DFT results

HSE06 hybrid DFT run on BaSrTi2Sn4O12 (I4mm) finished: calculated Eg^dir = 3.148 eV
DD-RSH-CAM run on PbGeSeO6 (P312) finished: calculated Eg^dir = 4.578 eV
TPSSh run on CuCNSe (P63mc) finished: calculated Eg^dir = 2.894 eV, median energy of optical excitations = 6.373 eV
HSE06 hybrid DFT run on BN (R3m) finished: calculated Eg^dir = 8.986 eV; vs experiment: BN (hexagonal (layered), P63/mmc): smallest direct gap = 6.42 eV (film, 300 K, photocurrent excitation spectroscopy)